Experimentally, unstrained Ge (diamond cubic, Fd-3m) has a highest zone-centre phonon of 300.5 cm⁻¹ (300 K, micro-Raman spectroscopy). We ran GFN1-xTB (tight binding) on 4H-Ge (biaxially strained by +1% in the (0001) plane) (remark: without LO-TO splitting) and found that its highest Γ-point phonon frequency is 217 cm-1.